DFT results

Q: What does LMBJ give for AlInS₂Se (Cmc2₁) (-1.5% (010) biaxial strain)?
A: The electron effective mass is 0.46 m_e.

In the lab, GaN (wurtzite, P63mc) shows an electron mass of 0.2 m_e.
Task: estimate the r²SCAN result for gallium nitride (GaN) (P4₂/mnm).
Answer: electron effective mass 0.19 m_e